Calculated properties

formula  space group  case  functional  result  experiment
cubic CeI6NaTl2  Fm-3m, no. 225  -  r²SCAN+U  E_f -1.18 eV per atom  -
orthorhombic Co2O5Sr2  Amm2, no. 38  -  r²SCAN+U  E_f -2.09 eV per atom  -
hexagonal BeCl4Hg3Te2  P6_3mc, no. 186  -  HSE06  calculated electronic band gap 4.16 eV  -
orthorhombic NiSiW  Cmcm, no. 63  no spin  r2SCAN  density ρ 12.36 g/cm³; cohesive energy Ec 6.18 eV per atom; N(EF) 0.42 per eV per atom  -
trigonal Al2CaGe2  P-3m1, no. 164  -  PBE  E_f -0.39 eV per atom  -
Sc2MgCu2  C2/m  no spin  r2SCAN  shear modulus μ 20 GPa; modulus of elasticity 55 GPa  -
rhombohedral CrF6Mg  R-3, no. 148  -  PBE  largest site-resolved magnetic moment 1.60 μ_B; spontaneous magnetization 0.22 T; Fermi-level spin polarization magnitude 100 %; magnetic energy difference ΔE = E_other − EFM (lowest-energy other order) 4 meV per magnetic atom  -
Pb2Cu5O8  Imm2  -  the learned potential PET-MAD, at its own relaxed structure and not DFT's  MLFF-relaxed volume 13.67 Å^3/atom; ML-potential formation energy at its own relaxed geometry -0.783 eV per atom; energy above the hull after geometry optimization with a machine-learning force field alone 70 meV/atom  -
triclinic Na6O7Si2  P-1, no. 2  -  HSE06  calculated minimum direct band gap 5.30 eV  -
hexagonal B2Rh3Sm  P6/mmm, no. 191  -  PBE  density ρ 9.87 g/cm³; energy above the convex hull of competing phases 2 meV/atom; N(EF) 0.41 per eV per atom  -
trigonal B9C2N9  P3m1, no. 156  -  HSE06  calculated minimum direct band gap 7.47 eV  -
CGaMo2 MAX phase  P6_3/mmc, no. 194  -  PBE  V/N 13.4 Å^3/atom  -
monoclinic NaP2ScSe6  P2/c, no. 13  -  r2SCAN  E_f -0.82 eV per atom  -
cubic CsPaS3  Pm-3m, no. 221  -  r²SCAN+rVV10  E_f -1.85 eV per atom  -
BaSbBr  Pnma  -  r2SCAN  E_f -1.68 eV per atom  -
hexagonal F6K2Si  P6_3mc, no. 186  -  r2SCAN  magnetic moment per atom 0.00 μ_B/atom  -
monoclinic As2CuEu2Ni  Pc, no. 7  -  r2SCAN  magnetic moment per atom 2.23 μ_B/atom  -
LiTlF4  I41/a  -  optB86b-vdW  V/N 12.1 Å^3/atom  -
rhombohedral MnNiSb  R-3m, no. 166  -  r2SCAN  magnetic moment per atom 1.39 μ_B/atom  MnNiSb (C1b, F-43m): saturation moment per atom 1.28 μB
hexagonal Ir2Mg  P6_3/mmc, no. 194  -  r2SCAN  shear modulus μ 63 GPa; modulus of elasticity 173 GPa  -
ZrVH4  P4/mmm  -  r2SCAN  calculated electronic band gap 0.00 eV  -
cubic GeO2  I2_13, no. 199  -  r2SCAN  V/N 20.1 Å^3/atom  GeO2 (P42/mnm): volume 9.26 Å³/atom (diffraction)
cubic Br6Cs2GaIn  Fm-3m, no. 225  -  r2SCAN  magnetic moment per atom 0.00 μ_B/atom  -
orthorhombic CsMnSe3Y  Cmcm, no. 63  -  r²SCAN+rVV10  density ρ 4.71 g/cm³; energy above the convex hull of competing phases -8 meV/atom; cohesive energy Ec 4.48 eV per atom  -